First-principles data

At the HSE06 level, Mg₂ZrTiO₆ (R3) (+3% biaxial strain parallel to (112̄0)) shows a lowest photon energy hν with α ≥ 10 μm⁻¹ of 5.364 eV, a reflectance at 589 nm of 11.67 %, a refractive index n (λ = 589 nm) of 2.038, an Im(ñ) at 589 nm of 0.000, a refractive index n (λ = 193 nm) of 2.181 and an Im(ñ) at 193 nm of 0.813.

At the PBEsol level, SrTaNO₂ (Pmc2₁) (+2% strain along [010], no Poisson relaxation) shows a lowest photon energy hν with α ≥ 10 μm⁻¹ of 2.664 eV, a reflectance at 589 nm of 23.12 %, a refractive index n (λ = 589 nm) of 2.817, an Im(ñ) at 589 nm of 0.293, a refractive index n (λ = 193 nm) of 1.682 and an Im(ñ) at 193 nm of 1.121.

At the r²SCANh level, K₄NaLiB₂P₄ (Cm) (under an applied pressure of 1 GPa) shows a lowest photon energy hν with α ≥ 10 μm⁻¹ of 3.122 eV, a reflectance at 589 nm of 17.19 %, a refractive index n (λ = 589 nm) of 2.416, an Im(ñ) at 589 nm of 0.000, a refractive index n (λ = 193 nm) of 1.882 and an Im(ñ) at 193 nm of 1.191.

At the mTASK level, alpha-Ga₂O₃ (R3̄c) shows a lowest photon energy hν with α ≥ 10 μm⁻¹ of 5.730 eV, a reflectance at 589 nm of 8.604 %, a refractive index n (λ = 589 nm) of 1.830, an Im(ñ) at 589 nm of 0.000, a refractive index n (λ = 193 nm) of 2.052 and an Im(ñ) at 193 nm of 0.215. In the lab, Ga2O3 (R-3c) shows a refractive index of 2.01 (film, 269 nm, at 633 nm, spectroscopic ellipsometry).

According to mBJ, BiTeF (P3m1) has a lowest photon energy hν with α ≥ 10 μm⁻¹ of 2.442 eV, a reflectance at 589 nm of 33.75 %, a refractive index n (λ = 589 nm) of 3.763, an Im(ñ) at 589 nm of 0.183, a refractive index n (λ = 193 nm) of 0.770 and an Im(ñ) at 193 nm of 1.513.

According to r2SCAN, trirutile ZnTa₂O₆ (+0.5% biaxial strain parallel to (100)) has a lowest photon energy hν with α ≥ 10 μm⁻¹ of 3.943 eV, a reflectance at 589 nm of 16.58 %, a refractive index n (λ = 589 nm) of 2.374, an Im(ñ) at 589 nm of 0.000, a refractive index n (λ = 193 nm) of 1.855 and an Im(ñ) at 193 nm of 1.415.

According to PBEsol, InGaN2 (P-3m1) has a lowest photon energy hν with α ≥ 10 μm⁻¹ of 2.890 eV, a reflectance at 589 nm of 29.55 %, a refractive index n (λ = 589 nm) of 3.367, an Im(ñ) at 589 nm of 0.215, a refractive index n (λ = 193 nm) of 1.682 and an Im(ñ) at 193 nm of 2.346.

According to mTASK, Mg₂TeO₅ (Cmcm) has a lowest photon energy hν with α ≥ 10 μm⁻¹ of 5.425 eV, a reflectance at 589 nm of 6.054 %, a refractive index n (λ = 589 nm) of 1.653, an Im(ñ) at 589 nm of 0.000, a refractive index n (λ = 193 nm) of 1.698 and an Im(ñ) at 193 nm of 0.436.

According to r2SCAN, Al₄N₃P (Cm) has a lowest photon energy hν with α ≥ 10 μm⁻¹ of 4.278 eV, a reflectance at 589 nm of 18.80 %, a refractive index n (λ = 589 nm) of 2.530, an Im(ñ) at 589 nm of 0.036, a refractive index n (λ = 193 nm) of 2.814 and an Im(ñ) at 193 nm of 1.448.

At the HSE06 level, AlBiO₃ (C2/m) (+1% biaxial strain parallel to (001)) shows a lowest photon energy hν with α ≥ 10 μm⁻¹ of 4.337 eV, a reflectance at 589 nm of 14.58 %, a refractive index n (λ = 589 nm) of 2.235, an Im(ñ) at 589 nm of 0.000, a refractive index n (λ = 193 nm) of 2.639 and an Im(ñ) at 193 nm of 1.353.

At the mBJ level, SnGe₃Se₃Te (Amm2) (-1% biaxial strain parallel to (100)) shows a lowest photon energy hν with α ≥ 10 μm⁻¹ of 1.003 eV, a reflectance at 589 nm of 65.51 %, a refractive index n (λ = 589 nm) of 5.150, an Im(ñ) at 589 nm of 4.681, a refractive index n (λ = 193 nm) of 1.296 and an Im(ñ) at 193 nm of 1.857.

According to HSE06, K₂CuAgHf₂O₆ (Amm2) has a lowest photon energy hν with α ≥ 10 μm⁻¹ of 4.397 eV, a reflectance at 589 nm of 10.77 %, a refractive index n (λ = 589 nm) of 1.977, an Im(ñ) at 589 nm of 0.000, a refractive index n (λ = 193 nm) of 2.094 and an Im(ñ) at 193 nm of 0.683.

According to r2SCAN, NaCoRhF₆ (P312) (fixed AgCoRhF₆ cell) has a lowest photon energy hν with α ≥ 10 μm⁻¹ of 5.725 eV, a reflectance at 589 nm of 5.433 %, a refractive index n (λ = 589 nm) of 1.593, an Im(ñ) at 589 nm of 0.118, a refractive index n (λ = 193 nm) of 2.083 and an Im(ñ) at 193 nm of 1.107.

According to r²SCAN-L, MgAl2O4 spinel (Fd-3m) (+1.5% uniaxial strain along [111]) (remark: doubtful: the k-mesh, or the interpolation on it, may be too coarse) has a lowest photon energy hν with α ≥ 10 μm⁻¹ of 6.258 eV.

According to r²SCAN+D3(BJ), Zr2SOH2Br2 (Pm) (+1.2% shear strain between [100] and [010]) has a lowest photon energy hν with α ≥ 10 μm⁻¹ of 3.011 eV, a reflectance at 589 nm of 21.56 %, a refractive index n (λ = 589 nm) of 2.733, an Im(ñ) at 589 nm of 0.000, a refractive index n (λ = 193 nm) of 2.150 and an Im(ñ) at 193 nm of 1.750.

According to r2SCAN, BaCu₂Se₂ (Pnma) (+3% biaxial strain parallel to (001)) has a lowest photon energy hν with α ≥ 10 μm⁻¹ of 2.118 eV, a reflectance at 589 nm of 30.05 %, a refractive index n (λ = 589 nm) of 3.357, an Im(ñ) at 589 nm of 0.462, a refractive index n (λ = 193 nm) of 2.215 and an Im(ñ) at 193 nm of 1.980.